{"formula": "Sc₂CuIn", "sg": "P4/mmm, No. 123", "xc": "SG4", "remark": "without LO-TO splitting", "highest Γ-point phonon frequency [cm^-1]": 233}
{"formula": "rutile GeO2", "sg": "P42/mnm", "case": "+1.5% shear strain between [001] and [110]", "xc": "HSE12s", "remark": "without LO-TO splitting", "highest Γ-point phonon frequency [cm^-1]": 899, "measured": "unstrained GeO2 (rutile-type, P42/mnm): highest zone-centre phonon = 873 cm⁻¹ (300 K, micro-Raman spectroscopy)"}